Computed values

With DFT-r2SCAN, we obtain for AlPt2Mg (P4/mmm) (on the lattice of MgAu2Al) a lowest optical phonon at the zone centre (negative if imaginary) of 59.82 cm⁻¹. Calculations on CuPt2Nb (Pmmm) (on the lattice of WPt2Cu) with DFT-PBEsol (remark: without LO-TO splitting) yield a highest zone-center phonon frequency of 242 cm-1. Calculations on beta-silicon nitride (+1.12% shear strain between [0001] and [11-20]) with GFN1-xTB (tight binding) (remark: without LO-TO splitting) yield a highest zone-center phonon frequency of 849 cm-1. In the lab, unstrained Si3N4 (P63/m) shows a highest zone-centre phonon of 1047 cm⁻¹ (Raman). Calculations on YFI2 (P63/mmc) (+1.5% biaxial strain in the (11-20) plane) with r²SCAN+D3(BJ) (remark: without LO-TO splitting) yield a highest zone-center phonon frequency of 298 cm-1.